Calculated properties

hybrid DFT (HSE06) run on La2ScGaO6 (space group P-6m2, hexagonal) finished: computed energy band gap = 4.6 eV
GW (G0W0 from LDA) run on Al3AsSb2 (space group P3m1, trigonal) finished: computed energy band gap = 0.8 eV
hybrid DFT (HSE06) run on Ge2Si (space group Imm2) finished: computed energy band gap = 1.1 eV
HSE06@PBE run on Li2O (space group Fm-3m) finished: computed energy band gap = 6.7 eV; vs experiment: band gap = 8.0 eV (single crystal)
PBE+D3(BJ)-ATM run on rutile titanium dioxide (space group P42/mnm, tetragonal), -0.8% uniaxial strain along [001] finished: computed energy band gap = 1.9 eV; vs experiment: unstrained TiO2 (rutile, P42/mnm): band gap = 3.0 eV
LAK run on D03 Ni3Sn finished: computed energy band gap = 0.0 eV; vs experiment: Ni3Sn (P63/mmc): band gap = 0 eV (a metal, no gap)
DFT-PBEsol run on ZrMoC2 (space group P4/mmm, tetragonal), +2.25% uniaxial strain along [001] finished: computed energy band gap = 0.0 eV
GW (G0W0 from PBE) run on BAl2N3 (space group P3m1, trigonal), at 12 GPa finished: computed energy band gap = 4.5 eV
GLLB-SC run on ordered Ga1.5Al0.5O3 (space group Cm, monoclinic), at 12 GPa finished: computed energy band gap = 5.7 eV; vs experiment: Ga1.5Al0.5O3 (alloy, monoclinic beta, C2/m): band gap = 5.15 eV (film, XPS energy loss onset)
DFT (LDA) run on Ti3Cu2Al (space group Pmmn) finished: computed energy band gap = 0.0 eV
AM05 run on AlGa4 (space group P4/nbm), on the lattice of InGa4 finished: computed energy band gap = 0.0 eV
hybrid DFT (HSE06) run on Cs2LiLuCl6 (space group R-3m) finished: computed energy band gap = 6.8 eV
PW91 run on Bi2TeI2, sheet finished: computed energy band gap = 0.0 eV
mBJ run on Ga2Al4As3Sb3 (space group Cm, monoclinic) finished: computed energy band gap = 1.1 eV
DFT-PBEsol run on ordered Sn0.5Ge0.5O2 (space group Cmmm, orthorhombic), -1% biaxial strain in the (001) plane finished: computed energy band gap = 1.0 eV
DFT-PBE run on HfMn6Sn6 (space group P6/mmm, hexagonal), +1.5% biaxial strain in the (0001) plane, other dimensions held finished: computed energy band gap = 0.0 eV
hybrid DFT (HSE06) run on boron phosphide (BP) (space group P-6m2, hexagonal) finished: computed energy band gap = 1.1 eV; vs experiment: BP (zinc blende, F-43m): band gap = 2.0 eV
PBE0@PBE run on zincblende gallium arsenide, at 3 GPa finished: computed energy band gap = 2.3 eV; vs experiment: GaAs (cubic, F-43m) at ambient pressure: band gap = 1.4 eV (298 K)
DFT-PBE run on InGaAl2N4 (space group Pm), +1.2% biaxial strain in the (010) plane finished: computed energy band gap = 1.6 eV
r2SCANh run on ordered Al0.5In1.5O3 (space group R3, rhombohedral) finished: computed energy band gap = 3.4 eV
LAK run on Ta6AlSnC4 (space group P-6m2, hexagonal) finished: computed energy band gap = 0.0 eV
HSE06@PBE run on wurtzite cadmium selenide finished: computed energy band gap = 1.5 eV; vs experiment: band gap = 1.8 eV (295 K)
PW91 run on CdMnCl4, sheet, +2.4% biaxial strain in its plane finished: computed energy band gap = 2.3 eV
hybrid DFT (HSE06) run on ordered Cd0.5Zn0.5O (space group P3m1, trigonal), -2.25% biaxial strain in the (0001) plane, other dimensions held finished: computed energy band gap = 1.5 eV
DFT (LDA) run on WMoTe4 (space group P-3m1) finished: computed energy band gap = 0.7 eV
B3LYP run on CdZnSeTe (space group Pmm2, orthorhombic) finished: computed energy band gap = 1.6 eV
DFT-PBEsol run on PbSb2O6-type strontium metaantimonate (space group P-31m, trigonal) finished: computed energy band gap = 2.9 eV; vs experiment: band gap = 5.0 eV (powder, optical)
RPBE run on Cu5NiSn2 (space group Amm2, orthorhombic), at 2.5 GPa finished: computed energy band gap = 0.0 eV
GW (G0W0 from PBE) run on ScLuO3 (space group P3m1, trigonal), at 10 GPa (remark: doubtful: the result may have an error that comes from the set-up or the analysis) finished: computed energy band gap = 4.1 eV
HSE06@PBE run on MoSe2, sheet finished: computed energy band gap = 2.1 eV
DFT-PBEsol run on HfZrGe2O8 (space group I-4), -1.5% uniaxial strain along [001] finished: computed energy band gap = 4.1 eV
DFT-PBEsol run on Cd2ZnTe3 (space group Imm2, orthorhombic), -1% biaxial strain in the (010) plane finished: computed energy band gap = 0.7 eV